{"formula": "Pb", "case": "film with its surfaces parallel to the (0001) planes, thickness ≈ 12 Å, Na substituted for the outermost Pb", "xc": "revPBE", "remark": "doubtful", "density of states within about 0.2 eV of the Fermi level [states/eV per atom]": 0.589}
{"formula": "Si4Ge3C", "sg": "P-43m", "xc": "GFN1-xTB (tight binding)", "longitudinal speed of sound in a polycrystal [km/s]": 6.652, "transverse speed of sound in a polycrystal [km/s]": 3.564, "elastic Debye temperature [K]": 440.4}
{"formula": "WMoN2", "sg": "Pmm2", "xc": "r²SCAN", "density of states within about 0.4 eV of the Fermi level [states/eV per atom]": 0.523}
{"formula": "MnSnO3", "sg": "R3c", "case": "Bi substituting for Sn, 1 in 8", "xc": "PBEsol", "lattice constant a [Å]": 5.379, "lattice constant c [Å]": 14.15, "mean distance from the doped site to its 6 nearest neighbours [Å]": 2.323, "change in volume per atom [%]": 1.136}
{"formula": "scheelite-type HfGeO4", "case": "(001) slab, slab thickness = 10.6 Å", "xc": "PBEsol", "electron affinity [eV]": 4.2}
{"formula": "HfZrS4", "sg": "P21/m", "xc": "PBE+D3(BJ)", "volume [Å³/atom]": 22}
{"formula": "GeSb2Se4", "sg": "R3m", "case": "sheet, 1 layer", "xc": "optB88-vdW", "remark": "doubtful", "ionization energy [eV]": 5.0}
{"formula": "BaSr3F4I4", "case": "two-dimensional (2D) nanosheet", "xc": "PBEsol", "remark": "doubtful", "mean distance from Ba to its 4 nearest neighbours [Å]": 2.626}
{"formula": "antifluorite K2O", "xc": "PBE", "remark": "doubtful: it includes the strain energy of another functional's geometry", "energy of formation [eV/atom]": -1.0, "experiment": "formation enthalpy -1.249 eV/atom (298 K)"}
{"formula": "Sr2SnTiO6", "sg": "P4/mmm", "xc": "PBEsol", "shear modulus (Hill average) [GPa]": 102.4, "Young's modulus (Hill average) [GPa]": 255.9, "elastic constant C11 [GPa]": 306.6, "elastic constant C12 [GPa]": 114.1, "elastic constant C13 [GPa]": 93.55, "elastic constant C33 [GPa]": 316.9}
{"formula": "AuSn2Sb2", "sg": "Aea2", "case": "(100) surface, 6.6 Å film", "xc": "PBEsol", "work function [eV]": 4.3}
{"formula": "monoclinic GaTe", "case": "two-dimensional (2D) nanosheet, 1-layer-thick film", "xc": "PBE+D3(BJ)", "mean distance to the nearest neighbour [Å]": 2.560, "height between the outermost atoms [Å]": 5.489, "lattice constant a [Å]": 4.093, "lattice constant b [Å]": 23.49}
{"formula": "Sr2NBr", "sg": "R-3m", "case": "carbon on the nitrogen site, substituted fraction x = 1/7", "xc": "PBE", "net spin moment of the cell [μB]": 1, "largest spin moment on one atom [μB]": 0.581}
{"formula": "Si4C3Ge", "sg": "Amm2", "case": "neutral vacant silicon site (next to 3 C), 32-atom supercell", "xc": "r²SCAN", "density of states within about 0.4 eV of the Fermi level [states/eV per atom]": 0.069}
{"formula": "Ag2Se", "sg": "P212121", "xc": "LDA", "remark": "doubtful: it includes the strain energy of another functional's geometry", "energy of formation [eV/atom]": 0.0, "experiment": "formation enthalpy -38 kJ/mol (298 K)"}
{"formula": "Li3Mg2", "sg": "P-1", "case": "neutral vacant magnesium site, 35-atom supercell", "xc": "PBEsol", "density of states within about 0.4 eV of the Fermi level [states/eV per atom]": 0.462}
{"formula": "Cd2SSe", "sg": "P4/mmm", "case": "(110) slab, slab thickness = 5.5 Å", "xc": "PBE+D3", "remark": "doubtful: it includes the strain energy of another functional's geometry", "surface energy [J/m2]": 0.5}
{"formula": "Ga2AlAs3", "sg": "Cm", "case": "neutral Ga vacancy (site 1 of 2), under -1.6% of biaxial strain in the (10-10) plane ({211} on the underlying cubic axes), 24-atom cell, from the pure elements", "xc": "PBE", "remark": "doubtful", "defect formation energy [eV]": 3.0}
{"formula": "Zn4Te3Se", "sg": "P-43m", "xc": "PBE+D3(BJ)", "mean electron mass [m_e]": 0.09}
{"formula": "WMo3S3Se5", "sg": "P3m1", "case": "neutral tungsten interstitial, 36-atom cell, chemical potentials of the pure elements", "xc": "SevenNet-0+D3(BJ) (machine-learned potential)", "remark": "doubtful: the cells may differ in a second way, such as a distortion that only some of them made, so their differences needn't come from the stated change", "defect formation energy [eV]": 3.0}
{"formula": "Mo3SnS8", "sg": "P-6m2", "case": "neutral vacant molybdenum site (site 2 of 2), 36-atom cell, chemical potentials of the pure elements", "xc": "rev-vdW-DF2", "defect formation energy [eV]": 5.8}
{"formula": "Li2PbGeS4", "sg": "I-42m", "xc": "WC", "computed widest gap near the Fermi level [eV]": 2.114, "computed gap between filled and empty levels [eV]": 2.114, "experiment": "band gap 2.41 eV"}
{"formula": "GeSi2N4", "sg": "Pm", "xc": "PBE+D3", "computed widest gap near the Fermi level [eV]": 3.746, "computed gap between filled and empty levels [eV]": 3.746}
{"formula": "CsMn2P2", "sg": "I4/mmm", "xc": "PBE", "lattice constant a [Å]": 3.817, "lattice constant c [Å]": 14.79, "experiment": "a = 4.095, c = 14.204 Å (298 K, X-ray powder diffraction)"}
{"formula": "monoclinic AlNbO4", "sg": "C2/m", "case": "(100) slab, slab thickness = 17.4 Å", "xc": "PBEsol", "surface energy [J/m2]": 1.5}
{"formula": "BaSrBiCl", "sg": "P4/mmm", "case": "neutral hydrogen interstitial, 32-atom supercell", "xc": "PBEsol", "computed gap between filled and empty levels [eV]": 0.000}
{"formula": "CaCuO2", "sg": "P4/mmm", "case": "yttrium on the calcium site, substituted fraction x = 1/8", "xc": "PBE", "density of states within about 0.4 eV of the Fermi level [states/eV per atom]": 0.173}
{"formula": "WSO6", "sg": "R-3", "xc": "LDA", "remark": "doubtful: the cell and its end members may not have kept one structure", "energy of mixing from WO3 and SO3 in the R-3c structure [meV/atom]": -71.34}
{"formula": "PtPdGeSi", "sg": "Pmc21", "case": "(010) slab, slab thickness = 18.5 Å", "xc": "MACE-MPA-0 (machine-learned potential)", "surface energy [J/m2]": 1.5}
{"formula": "Rb2Cd8AsP5", "sg": "P2/m", "xc": "SevenNet-l3i5 (machine-learned potential)", "bulk modulus [GPa]": 30}
{"formula": "ScCu2N2Cl", "sg": "P-6m2", "case": "neutral vacant chlorine site, 24-atom cell, chemical potentials of the pure elements", "xc": "r²SCAN", "remark": "doubtful: it includes the strain energy of another functional's geometry", "defect formation energy [eV]": 1.2}
{"formula": "CdIn2Se4", "sg": "I-42m", "case": "(101) slab, slab thickness = 5.2 Å", "xc": "PBE", "computed smallest direct gap [eV]": 1.616, "experiment": "bulk CdIn2Se4 (pseudocubic, P-42m): smallest direct gap 1.72 eV (300 K, optical)"}